Simulation summary

BEEF-vdW gives Hf3Co2Pt2Si5 (Pmm2) a ΔHf of -0.62 eV atom⁻¹. LDA gives triclinic CsGeS5Ta (No. 2) a calculated minimum direct band gap of 1.000 eV. PBEsol predicts that CsPrCdSe3 (Cmcm) (-3% biaxial strain in the (001) plane, other dimensions held) has a calculated bandgap energy of 0.00 eV. HSE06 predicts that monoclinic Al5Te6 (No. 12) has an atomic volume of 25.7 Å³/atom. PBEsol predicts that monoclinic Ba2Se6SrW (No. 12) has a calculated bandgap energy of 0.00 eV. PET-MAD-S 1.6 (machine-learned potential) gives rhombohedral Ba2BiO6Sb an atomic volume of 15.7 Å³/atom. Experimentally, it has a volume of 15.66 Å³/atom (diffraction). LDA gives tetragonal BiPdRh (No. 129) an atomic volume of 17.9 Å³/atom. r2SCAN+rVV10 predicts that SbAlCl6 (C2/m) has a hole eff. mass (directional harmonic avg.) of 2.396 m₀. PBEsol predicts that Hf2CN (C2/m) has a density of states N(E) averaged over approximately EF ± 0.2 eV of 0.224 states/eV per atom. r2SCAN gives tetragonal OV3 (No. 121) a calculated bandgap energy of 0.00 eV. GLLB-SC gives chalcopyrite P2SiZn (No. 122) (ε_biax = -2.4% in the (110) plane) an average electron effective mass of 0.35 m₀. Experimentally, unstrained P2SiZn (I-42d) has an electron mass of 0.11 m_e (300 K, Hall effect). MACE-MPA-0 (machine-learned potential) predicts that Hf8V (I4/mmm) has a lowest zone-center optical phonon frequency (negative if imaginary) of -54.18 cm⁻¹. r2SCAN predicts that tetragonal BaCuPS4 (No. 82) has an atomic volume of 26.2 Å³/atom. LDA (VWN) gives Heusler AlFe2Ti a density of states N(E) averaged over approximately EF ± 0.2 eV of 1.014 states/eV per atom, a mean Fermi speed of 2.155 10⁵ m/s, a spin polarisation in the vicinity of the Fermi level of -53.73 % and a maximum local spin moment of 0.472 μB. N12 gives YAgAl (Pnma) an atomic volume of 21.0 Å³/atom. r2SCAN+rVV10 gives monoclinic MoO4Zn (No. 15) a lattice parameter along the a axis of 6.373 Å, a unit-cell parameter b of 12.31 Å, a length of lattice vector c of 4.742 Å, a density of 5.340 g/cm³, a mean NN distance of 1.830 Å and a β angle of the conventional unit cell of 131.1 degrees. As measured, MoO4Zn (P-1) has a density of 4.34 g/cm³. EAM (force field) predicts that TiTa3Co7Cu (P3m1) has a G_VRH of 61.60 GPa, a polycrystalline Young's modulus (Hill) of 165.8 GPa, an elastic stiffness c11 of 273.4 GPa, an elastic stiffness c12 of 134.1 GPa, an elastic stiffness c13 of 129.3 GPa and an elastic stiffness c33 of 284.3 GPa. r2SCAN gives Ba2YNbO6 (Fm-3m) (+0.8% biaxial strain in the (001) plane) a lowest zone-center optical phonon frequency (negative if imaginary) of -78.90 cm⁻¹. HSE06 gives ZnHf4In5 (P4/mmm) a density of states N(E) averaged over approximately EF ± 0.2 eV of 0.419 states/eV per atom. EAM (force field) gives PdCoAu6 (I4/mmm) an elastic stiffness c44 of 52.66 GPa, a Hill-averaged Poisson ratio of 0.406, a polycrystalline longitudinal sound velocity of 3.562 km s⁻¹, a vt (polycrystal) of 1.419 km s⁻¹ and a θD^el of 190.1 K. r2SCAN gives tetragonal MnPt6Zn (No. 123) a ΔHf of -0.45 eV atom⁻¹. PBEsol gives Ir3Pb7 (Im-3m) an atomic volume of 23.4 Å³/atom. LDA gives SrCaCu4O4 (I-4m2) a calculated minimum direct band gap of 1.609 eV. rVV10 gives monoclinic C5H8F4N2O (No. 15) an atomic volume of 8.7 Å³/atom. As measured, it has a volume of 9.04 Å³/atom (93 K, diffraction).